Formula, Symmetry, expt., Theory, Remark, Result
orthorhombic WCoPt, Imm2, -, hybrid DFT (HSE06), -, volume 13.5 Å³ per atom
rhombohedral Al3InS6, R3, -, r²SCAN+rVV10+SOC, -, volume 18.3 Å³ per atom
hexagonal Cu3Ag3Al2, P-62m, -, BEEF-vdW, doubtful: it includes the strain energy of another functional's geometry, energy of formation -0.05 eV per atom
hexagonal Mo2Co3Ni, P-6m2, -, r²SCAN-L, doubtful: it includes the strain energy of another functional's geometry, energy of formation 0.23 eV per atom
monoclinic In2Al2N3Sb, Cm, -, LAK, doubtful: it includes the strain energy of another functional's geometry, energy of formation -0.27 eV per atom
orthorhombic Ba2SrS3, Immm, -, SOGGA11, doubtful, mean electron mass 0.48 electron masses
tetragonal Ti2Pd2Cu2InAl, P-4m2, -, BEEF-vdW, -, energy of formation -0.42 eV per atom
monoclinic GaAl4BN6, Cm, -, PBEsol+D3(BJ), -, mean electron mass 0.32 electron masses
hexagonal CoSi2Al6, P-62m, -, SCAN, -, energy of formation -0.15 eV per atom
WO3, Pbcm, WO3 (P21/c): volume = 13.22 Å³/atom (diffraction), PET-OMAD-S (machine-learned potential), -, volume 13.9 Å³ per atom
hexagonal YSeF, P63mc, -, SCAN, -, energy of formation -3.10 eV per atom
NbMo2C2, R-3m, -, DFT (PBEsol), -, density of states within about 0.2 eV of the Fermi level 0.505 states/eV per atom; shear modulus (Hill average) 133.6 GPa; Young's modulus (Hill average) 348.5 GPa; elastic constant C11 529.2 GPa; elastic constant C12 164.5 GPa; elastic constant C13 197.7 GPa